First-principles data

PET-OMat-S (machine-learned potential) predicts that antifluorite Li2Se (-2% isotropic strain within the (111) plane) has a total energy per atom referenced to zero strain of 3.790 meV per atom and an average in-plane stress (tensile positive) of -1.706 GPa.
GGA-PBEsol gives perovskite KVF3 (remark: not the ground state) a net spin moment of 0.60 μB per atom.
Experiment gives unstrained MgS (Fm-3m) a volume of 17.61 Å³/atom (diffraction). GGA-PBE gives B1 MgS (under uniaxial strain of +1.5% in the [110] direction) a volume per atom of 18.0 Å3/atom.
HSE predicts that SnGeSi4 [I-4m2] (+4.5% equibiaxial strain in (001), other strain components zero) has a computed band-gap energy of 0.69 eV.
Measurements on NbC (Fm-3m) find a volume of 11.16 Å³/atom (diffraction). GGA-PBEsol gives rock-salt NbC [Fm-3m] a volume per atom of 11.0 Å3/atom.
r²SCAN gives Hf2CB [R-3m] (remark: doubtful: it includes the strain energy of another functional's geometry) a formation energy from the elements of -0.80 eV per atom.
DFT-LDA predicts that CdZn [Fd-3m] has a N(E) within ~0.2 eV of EF of 0.350 states/eV per atom and an average vF of 14.91 10⁵ m/s.
As measured, unstrained AlSb (zincblende, F-43m) has an electron mass of 0.39 m_e. GGA-PBEsol gives zinc-blende AlSb ([001]–[110] shear strain: +5.4%) (remark: doubtful) a conduction-band effective mass of 0.16 m0.
Measurements on unstrained Pt (Fm-3m) find an electron–phonon coupling constant of 0.6 (empirical, from tunnelling, Tc and specific heat). GGA-PBEsol predicts that Pt [Fm-3m] (+1.2% shear strain between [110] and [001]) has a λ of 0.551 and an electron MFP at 300 K of 5.859 nm.
In the lab, CoB (Pnma) shows a volume of 7.86 Å³/atom (diffraction). GGA-PBEsol predicts that CoB [Pnma] has a volume per atom of 7.5 Å3/atom.
PET-OMat-S (machine-learned potential) predicts that B2AsSb [P-4m2] has a lattice thermal conductivity (κxx + κyy + κzz)/3 at 300 K of 252.8 W/mK, a lattice thermal conductivity κ⊥ (normal to c) at 300 K of 289.2 W/mK, a lattice contribution to the c-axis thermal conductivity at 300 K of 179.9 W/mK and a mean phonon thermal conductivity κph at 300 K, excluding phonon-isotope scattering of 322.8 W/mK.
Measurements on Re (phase not stated) find an electron–phonon coupling constant of 0.46 (empirical, from tunnelling, Tc and specific heat). GGA-PBEsol predicts that Re [Fm-3m] has a λ of 0.853 and an electron MFP at 300 K of 4.437 nm.
WC predicts that K2PdBr4 [P4/mmm] (uniaxial [001] strain of +3%, laterally clamped) (remark: doubtful) has a directionally averaged hole effective mass (harmonic mean) of 3.707 m0.
In the lab, ScN (Fm-3m) shows a volume of 11.39 Å³/atom (diffraction). GGA-PBEsol gives rock-salt ScN [Fm-3m] a volume per atom of 11.2 Å3/atom.
PW91 gives rock-salt BaS (-0.5% isotropic strain within the (001) plane) a directionally averaged hole effective mass (harmonic mean) of 0.593 m0.
PET-OMat-S (machine-learned potential) predicts that AlBP2 [P3m1] has a volume per atom of 16.1 Å3/atom.
GGA-PBE predicts that LiPd [P-6m2] has a ρ0λ within the basal plane of 9.059 10⁻¹⁶ Ω m² and a ρ0λ along c of 34.18 10⁻¹⁶ Ω m².
In experiments on HfC (Fm-3m), the bulk modulus is 242 GPa (B1 NaCl, 298 K). GGA-PBEsol gives rock-salt HfC [Fm-3m] a K0 of 255 GPa.
GGA-PBEsol gives PbCdSe2 [R-3m] (remark: doubtful) a direction-averaged optical dielectric constant of 16.55 and a zero-frequency electronic refractive index (directional average) of 4.069.
HSEsol predicts that Y2PS [P4/mmm] has a computed band-gap energy of 0.00 eV.
Measurements on unstrained ZnS (sphalerite, F-43m) find a density of 4 g/cm³ (natural, 1.18 wt% Fe). GGA-PBEsol predicts that sphalerite (ZnS) (+1.5% isotropic strain within the (001) plane) has a mass density of 4.159 g/cc, a mean nearest-neighbour (NN) spacing of 2.330 angstrom, a shortest S nearest-neighbour distance of 2.330 angstrom, a distance from sulfur to the furthest atom in its first coordination sphere of 2.330 angstrom and a lattice strain Δd/d0 of the (001) planes of -1.842 %.
WC gives fcc Ca [Fm-3m] an average vF of 3.642 10⁵ m/s.
DFT-LDA predicts that AuCu3-type YIn3 [Pm-3m] (at 4 GPa) (remark: doubtful) has an average vF of 6.973 10⁵ m/s.
GGA-PBEsol gives RuW2MoC4 [Pmm2] a N(E) within ~0.2 eV of EF of 0.376 states/eV per atom, an isotropic shear modulus μ (Hill approximation) of 252.8 GPa, a VRH Young's modulus of 623.5 GPa, a Poisson's ratio νH in the Hill approximation of 0.233, an isotropic aggregate VP of 7.583 km s⁻¹ and an aggregate shear-wave velocity VS of 4.473 km s⁻¹.
r²SCAN predicts that ordered K0.25Li0.75Br [Pm-3m] has a conduction-band effective mass of 0.39 m0.
PET-OMAD-S (machine-learned potential) gives Y3ScNi4Bi4 [P-43m] a volume per atom of 21.2 Å3/atom.
Measurements on unstrained In (I4/mmm) find a band gap of 0 eV (a metal, no gap). GGA-PBE predicts that In [I4/mmm] (+1% uniaxial strain along [100]) has a computed band-gap energy of 0.00 eV.
DFT-LDA predicts that K2Te [Fm-3m] (+2% biaxial strain in the (001) plane) (remark: doubtful) has a directionally averaged hole effective mass (harmonic mean) of 2.237 m0.
GGA-PBEsol gives Sr5Pb3 [I4/mmm] (remark: doubtful: the cell and its end members may not have kept one structure) an enthalpy of mixing ΔH_mix with respect to pure Fm-3m strontium and Fm-3m lead of -370.3 meV per atom.
PET-MAD-S 1.6 (machine-learned potential) gives TaRuGe [P4/nmm] a volume per atom of 16.0 Å3/atom.
GGA-PBEsol gives omega-phase Ti (-1.5% equibiaxial strain in (0001), other strain components zero) a mean nearest-neighbour (NN) spacing of 2.645 angstrom, a shortest Ti nearest-neighbour distance of 2.567 angstrom and a distance from titanium to the furthest atom in its first coordination sphere of 2.924 angstrom.
DFT-LDA predicts that MnP-type PdSi has a N(E) within ~0.2 eV of EF of 0.229 states/eV per atom.